{"compound": "nitrogen dioxide (NO2)", "space_group": "Im-3, no. 204", "system": "2 GPa", "method": "rVV10", "lowest optical phonon at the zone centre (negative if imaginary) [cm⁻¹]": 76.27}
{"compound": "YB", "space_group": "P21/m", "method": "MS-PBEl", "volume [Å³/atom]": 18.5}
{"compound": "ilmenite-type LiTaO3", "space_group": "R-3", "method": "r2SCAN+D3(BJ)", "volume [Å³/atom]": 11.0, "experimental value": "LiTaO3 (R3c): volume 10.56 Å³/atom (diffraction)"}
{"compound": "Ir2Zn3", "space_group": "P-3m1", "method": "DFT (PBEsol)", "bulk modulus [GPa]": 161}
{"compound": "Al3BP3As", "space_group": "Pmm2, no. 25", "method": "PET-OMat-S (machine-learned potential)", "shear modulus (Hill average) [GPa]": 54.00, "Young's modulus (Hill average) [GPa]": 134.7, "Poisson's ratio (Hill average)": 0.247, "Vickers hardness (empirical estimate) [GPa]": 8.154, "longitudinal speed of sound in a polycrystal [km/s]": 7.504, "transverse speed of sound in a polycrystal [km/s]": 4.349}
{"compound": "BaMgAg2In", "space_group": "I-4m2, no. 119", "method": "HSE06 hybrid DFT", "remark": "without LO-TO splitting", "highest zone-center phonon [cm-1]": 177}
{"compound": "Al5Ge3", "space_group": "P1, no. 1", "method": "r2SCAN meta-GGA", "remark": "doubtful: it relaxed to a cell whose proportions differ from the given one's by over 8%", "formation energy [eV/atom]": 0.14}
{"compound": "Pb3Sn2S5", "space_group": "Immm", "method": "DFT (PBEsol)", "volume [Å³/atom]": 24.9}
{"compound": "GaAl2B2As5", "space_group": "R3m", "method": "MACE-MPA-0 (machine-learned potential)", "shear modulus (Hill average) [GPa]": 32.28, "Young's modulus (Hill average) [GPa]": 84.37, "elastic constant C11 [GPa]": 117.9, "elastic constant C12 [GPa]": 52.15, "elastic constant C13 [GPa]": 42.93, "elastic constant C33 [GPa]": 145.1}
{"compound": "PdNiO2", "space_group": "R-3m, no. 166", "system": "under biaxial strain of +1% in the (0001) plane, other dimensions fixed", "method": "r2SCAN meta-GGA", "remark": "without LO-TO splitting", "highest zone-center phonon [cm-1]": 616}
{"compound": "Cs3Ag3P2", "space_group": "R-3m", "method": "DFT (PBEsol)", "remark": "without LO-TO splitting", "highest zone-center phonon [cm-1]": 308}
{"compound": "CoSn2", "space_group": "I4/mcm", "method": "r2SCAN meta-GGA", "density of states within about 0.2 eV of the Fermi level [states/eV per atom]": 0.450, "Drude plasma energy (mean over directions) [eV]": 4.667, "Drude plasma energy (in the basal plane) [eV]": 5.021, "Drude plasma energy (along c) [eV]": 3.861, "resistivity times mean free path, ρλ (mean over directions) [10⁻¹⁶ Ω m²]": 13.96, "resistivity times mean free path, ρλ (in the basal plane) [10⁻¹⁶ Ω m²]": 12.14}
{"compound": "TaNb2Ga", "space_group": "P4/mmm", "method": "PET-OMAD-S (machine-learned potential)", "shear modulus (Hill average) [GPa]": 60.53, "Young's modulus (Hill average) [GPa]": 161.1, "elastic constant C11 [GPa]": 217.3, "elastic constant C12 [GPa]": 159.8, "elastic constant C13 [GPa]": 106.1, "elastic constant C33 [GPa]": 250.9}
{"compound": "NbSi3CGe3", "space_group": "Pmm2", "method": "SCAN", "density of states within about 0.2 eV of the Fermi level [states/eV per atom]": 0.410}
{"compound": "LiOsCl6", "space_group": "P-1, no. 2", "method": "DFT (PBEsol)", "shear modulus (Hill average) [GPa]": 11.41, "Young's modulus (Hill average) [GPa]": 28.33, "highest zone-centre vibration of the computed cell [cm⁻¹]": 372.8, "largest spin moment on one atom [μB]": 1.485, "Poisson's ratio (Hill average)": 0.242, "longitudinal speed of sound in a polycrystal [km/s]": 2.922}
{"compound": "Ta2TiN3", "space_group": "P63/mmc, no. 194", "method": "DFT (PBEsol)", "remark": "without LO-TO splitting", "highest zone-center phonon [cm-1]": 561}
{"compound": "BaZn2PtAu", "space_group": "I4mm, no. 107", "method": "rVV10", "formation energy [eV/atom]": -0.63}
{"compound": "TaSi2C3", "space_group": "P3m1", "method": "DFT (PBEsol)", "bulk modulus [GPa]": 214}
{"compound": "As4S3O", "space_group": "P1", "system": "-1.5% biaxial strain in the (001) plane", "method": "HSE06+D3(BJ)", "volume [Å³/atom]": 20.4}
{"compound": "GaSc2BP4", "space_group": "Pm, no. 6", "method": "DFT (PBEsol)", "volume [Å³/atom]": 16.6}
{"compound": "TiGeO4", "space_group": "I-4m2, no. 119", "system": "(001) biaxial strain, ε = -3%", "method": "DFT (PBEsol)", "volume [Å³/atom]": 10.8}
{"compound": "wurtzite-stannite MgCu2SiS4", "system": "(001) biaxial strain, ε = +1.5%", "method": "r2SCAN meta-GGA", "longest distance from Cu to its first shell of neighbours [Å]": 2.342, "strain normal to the (001) plane [%]": -1.014}
{"compound": "VW2", "space_group": "I4/mmm, no. 139", "method": "HSE06 hybrid DFT", "remark": "without LO-TO splitting", "highest zone-center phonon [cm-1]": 326}
{"compound": "Ni5Al3", "space_group": "Cmmm, no. 65", "system": "(100) biaxial strain, ε = +2%", "method": "EAM (force field)", "remark": "doubtful: it relaxed to a cell whose proportions differ from the given one's by over 8%", "lowest optical phonon at the zone centre (negative if imaginary) [cm⁻¹]": 92.94}
{"compound": "Hf2ZrTiSe8", "space_group": "C2/m, no. 12", "method": "HSE06 hybrid DFT", "calculated smallest direct gap [eV]": 0.737, "hole mass (harmonic mean over directions) [m_e]": 0.239}
{"compound": "orthorhombic SrCuO2", "system": "5 GPa", "method": "optB88-vdW", "density of states within about 0.2 eV of the Fermi level [states/eV per atom]": 0.175}
{"compound": "Ta5Cu", "space_group": "Cmmm", "method": "DFT (PBEsol)", "volume [Å³/atom]": 16.7}
{"compound": "Ag2InGaTe4", "space_group": "I-42m, no. 121", "method": "vdW-DF2", "calculated band gap [eV]": 0.00, "experimental value": "AgGa0.5In0.5Te2 (alloy, I-42d): band gap 1.14 eV (film, optical absorption)"}
{"compound": "zirconium trisulfide (ZrS3)", "space_group": "P21/m, no. 11", "system": "-2% [100] uniaxial strain", "method": "DFT-LDA", "remark": "without LO-TO splitting", "highest zone-center phonon [cm-1]": 497, "experimental value": "unstrained ZrS3 (P21/m): highest zone-centre phonon 529 cm⁻¹ (298 K, Ag mode, Raman)"}
{"compound": "Ta2TiMoSi4", "space_group": "Pmm2, no. 25", "method": "DFT (PBEsol)", "lowest optical phonon at the zone centre (negative if imaginary) [cm⁻¹]": 62.99}
{"compound": "TiTaWGa", "space_group": "F-43m, no. 216", "method": "rSCAN", "remark": "doubtful: the average over energy may be far from the value at the Fermi level itself, and can even change the other way", "density of states within about 0.2 eV of the Fermi level [states/eV per atom]": 0.363}
{"compound": "hexagonal lithium phosphide", "system": "9 GPa", "method": "DFT (PBEsol)", "lowest optical phonon at the zone centre (negative if imaginary) [cm⁻¹]": 136.1}